Computed values

| Formula | Symmetry | Case | experiment | Theory | Remark | Result |
|---|---|---|---|---|---|---|
| tetragonal ordered Ti0.75Zr0.25O2 | P-42m | - | - | HSE06 | doubtful: it includes the strain energy of another functional's geometry | formation energy per atom -3.19 eV/atom |
| SrNiCoSn2 | P4/nmm | - | - | PET-OMat-S (machine-learned potential) | without LO-TO splitting | top zone-centre optical mode 213 cm-1 |
| ZrPt4Au4 | I4/mmm | +1.5% shear strain between [100] and [001] | - | r2SCAN | - | mean nearest-neighbor separation 2.827 Å; minimum distance from Au to its nearest neighbors 2.838 Å; largest Au–ligand distance in the first coordination shell 2.906 Å |
| TiTa15 | Pm-3m | - | - | PBEsol | - | B_0 200 GPa |
| L10 RhV | - | - | - | PET-OMat-S (machine-learned potential) | - | formation energy per atom -0.36 eV/atom |
| orthorhombic In3AlMo2Sc | Cmmm | Cmmm atomic arrangement with 50% mixed pairs | - | HSE06 | - | density of states N(E) averaged over approximately E_F ± 0.4 eV 0.421 states/eV per atom |
| tetragonal Pb3BeS4 | I-42m | - | - | PBEsol | doubtful: the gap is so narrow that the bands may be inverted | harmonic average of the effective mass of holes over crystal directions 0.461 m₀ |
| hexagonal GaZnAg6 | P-6m2 | - | - | PBEsol | - | optical reflectivity at a wavelength of 589 nm 81.49 %; index of refraction at 589 nm 0.925; 589 nm extinction coefficient 4.035; 193 nm extinction coefficient 1.531 |
| beta-O | R-3m | +2% biaxial strain in the (0001) plane | - | r2SCAN | - | net magnetic moment μ 1.00 μ_B/atom |
| tetragonal InRh2YGe | P4/nmm | - | - | SevenNet-0 (machine-learned potential) | - | B_0 124 GPa |
| alpha-CW2 | P-3m1 | - | - | MS0 | - | atomic volume 12.4 Å³/atom |
| tetragonal PtFe2B2 | P4/mbm | - | - | HSE06 | doubtful: it includes the strain energy of another functional's geometry | formation energy per atom -0.12 eV/atom |
| tetragonal Al5NiPtRu3 | P4mm | strained +1.5% in shear between [001] and [100] | - | r2SCAN+SOC | - | density of states N(E) averaged over approximately E_F ± 0.2 eV 0.384 states/eV per atom |
| 3R-CuCNS | - | ε_biax = -3% in the (10-10) plane, all other strains zero | unstrained CuCNS (beta, hexagonal (rhombohedral), R3m): band gap 3.6 eV (powder, UV-visible absorption) | LMBJ | - | computed VBM–CBM gap 2.82 eV |
| rhombohedral TlSbF6 | R-3 | - | - | r2SCAN | - | formation energy per atom -2.50 eV/atom |
| rhombohedral NbLaP2 | R-3m | with the lattice vectors of LaHfP2 | - | PBEsol | - | Debye temperature Θ_D from the average sound velocity 381.6 K |